LDA gives a neutral O vacancy defect (VO) in MgB2GeO6 (R-3) (40 atoms per supercell, pure elements as reference) (remark: doubtful: it includes the strain energy of another functional's geometry) a formation energy of 6.1 eV. OFR2 gives the (101) face of IrRh2Al3 intermetallic (P4/mmm) (11.3 Å thin film) a work function of 3.9 eV. GGA-PBEsol gives ilmenite-type magnesium metatitanate a volume of 10 Å³ per atom. As measured, MgTiO3 (R-3) has a volume of 10.25 Å³/atom (diffraction). optB88-vdW predicts that the (311) face of Sr2Rh intermetallic (Fm-3m) (10.9 Å thin film) (remark: doubtful: the cells may differ in a second way, such as a distortion that only some of them made, so their differences needn't come from the stated change) has a density of states within about 0.2 eV of the Fermi level of 0.688 states/eV per atom. r²SCAN predicts that the (010) surface of CdZnS2 (Cm) (5.9 Å film) has an ionization potential of 6.1 eV. PBEsol+SOC predicts that the hafnium cobalt silicide HfCo6Si6 (P6/mmm) has a density of states within about 0.4 eV of the Fermi level of 0.621 states/eV per atom. GGA-PBEsol predicts that the (001) surface of Ti3Ta2C4 (C2/m) (13.0 Å film) has a surface energy of 2.9 J/m². r²SCAN predicts that the (100) face of ZrMnPt2 intermetallic (I4/mmm) (6.0 Å thin film) has a mean distance to the nearest neighbour of 2.765 Å, a distance between the film's outermost nuclei of 4.641 Å and a shortest distance between two atoms of 2.687 Å. GGA-PBEsol gives Ca3PBr3 (Pm-3m) a static dielectric constant of 11. r2SCAN+D3(BJ)-ATM predicts that a neutral Ti vacancy in Ti3ZnN (P63/mmc) (30-atom cell, from the pure elements) has a formation energy of 3.4 eV. r2SCAN+rVV10 predicts that CrTeSe4 (P2/m) (remark: doubtful: it includes the strain energy of another functional's geometry) has an energy of mixing from TeSe2 and CrSe2 in the P-3m1 structure of -9.200 meV/atom. MVS predicts that the (001) surface of KCN (Pmmn) (10.5 Å film) has an ionization potential of 6.6 eV.